formula, space group, system, theory, remark, result, expt.
Ti2InN, P63/mmc, -, PBEsol, -, density of states within about 0.2 eV of the Fermi energy 0.564 states/eV per atom, -
rhombohedral Se, "R-3, no. 148", at 4 GPa, HSE06+D3, without LO-TO splitting, ω_max(Γ) 259 cm⁻¹, "Se (trigonal, P3121) at ambient pressure: highest zone-centre phonon 233 cm⁻¹ (vibrational spectroscopy)"